Compound  Symmetry  measured  Method  Remark  Top optical phonon [cm-1]
GaSr2SbO6  I4/m  -  r2SCAN  without LO-TO splitting  784
Mo5B2P  I4/mcm  -  r2SCAN  without LO-TO splitting  605
MnTiGeO6  P42nm  -  r2SCAN+U  without LO-TO splitting  818
NiMg3O4  Pm-3m  -  PBEsol+U  without LO-TO splitting  521
Au2AgF12  P-1  -  r2SCAN+rVV10  without LO-TO splitting  663
SrS3  P-42_1m  -  r2SCAN  without LO-TO splitting  465
LaPO4  Cmcm  LaPO4 (P21/c): highest zone-centre phonon 1092 cm⁻¹ (powder, 295 K, infrared absorption)  r2SCAN  without LO-TO splitting  1061
Ge(BF4)2  C2  -  r2SCAN+rVV10  without LO-TO splitting  1220